We ran WC on SrLa2SnO6 (space group R-3) and found that its enthalpy of formation is -2.88 eV per atom.
We ran DFT-HSE06 on Sr2TlGa3P4 (space group #8) and found that its enthalpy of formation is -0.66 eV per atom.
When HfZrPtS6 (space group #8) is calculated with BLYP (remark: doubtful: it includes the strain energy of another functional's geometry), the enthalpy of formation is -1.19 eV per atom.
When MgNbIrNi (space group F-43m) is calculated with RPA@r2SCAN, the enthalpy of formation is -0.35 eV per atom.
When In6GaP7 (space group #160) is calculated with DFT-PBEsol, the enthalpy of formation is -0.22 eV per atom.
When ZnCdSe2 (space group Pmc21) is calculated with OFR2, the enthalpy of formation is -0.70 eV per atom.
We ran PET-OMat-S (machine-learned potential) on AgYTe2 (space group #160) and found that its enthalpy of formation is -0.75 eV per atom.
We ran DFT-r2SCAN on TlGaCl2F4 (space group #12) and found that its enthalpy of formation is -1.94 eV per atom.
We ran DFT (LDA) on SrIn2P2 (space group #166) and found that its enthalpy of formation is -0.65 eV per atom.
We ran DFT-PBEsol on Ca3Si5 (space group P-62m) and found that its enthalpy of formation is -0.43 eV per atom.
We ran DFT (LDA) on full-Heusler TiNi2In and found that its enthalpy of formation is -0.40 eV per atom. Experiment gives it a formation enthalpy of -114 kJ/mol (by high-temperature direct reaction calorimetry).
We ran SevenNet-0 (machine-learned potential) on HfZrMoPd (space group #99) (remark: doubtful: it relaxed to a cell whose proportions differ from the given one's by over 8%) and found that its enthalpy of formation is -0.52 eV per atom.
We ran DFT-PBEsol on MoRh2Cu (space group #139) and found that its enthalpy of formation is -0.13 eV per atom.
We ran DFT-HSE06 on Hf2CuNi (space group #38) (remark: doubtful: it includes the strain energy of another functional's geometry) and found that its enthalpy of formation is -0.23 eV per atom.
We ran DFT-PBEsol on CuIn2 (space group #123) and found that its enthalpy of formation is 0.08 eV per atom.
We ran DFT-PBEsol on ordered Al0.75In0.25Se (space group #221) and found that its enthalpy of formation is -0.40 eV per atom.
When HfNi2Ge (space group #194) is calculated with LAK (remark: doubtful: it includes the strain energy of another functional's geometry), the enthalpy of formation is -0.53 eV per atom.
When HfPtZn2 (space group #225) is calculated with DFT-r2SCAN, the enthalpy of formation is -0.51 eV per atom.
We ran MACE-MPA-0 (machine-learned potential) on SrFe2C2 (space group I4/mmm) and found that its enthalpy of formation is -0.13 eV per atom.
When HfTiInN (space group #164) is calculated with MACE-MPA-0 (machine-learned potential), the enthalpy of formation is -1.07 eV per atom.
When ordered Ta0.75Nb0.25As (space group #5) is calculated with DFT-PBEsol, the enthalpy of formation is -0.65 eV per atom.
When β-MoGe2 (space group I4/mmm) is calculated with optB88-vdW, the enthalpy of formation is 0.05 eV per atom.
We ran PBEsol+D3(BJ) on Ag5H4F (space group #166) (remark: doubtful: it includes the strain energy of another functional's geometry) and found that its enthalpy of formation is 0.03 eV per atom.
When GaAlTe2Se (space group #36) is calculated with r2SCAN+D4 (remark: doubtful: it includes the strain energy of another functional's geometry), the enthalpy of formation is -0.55 eV per atom.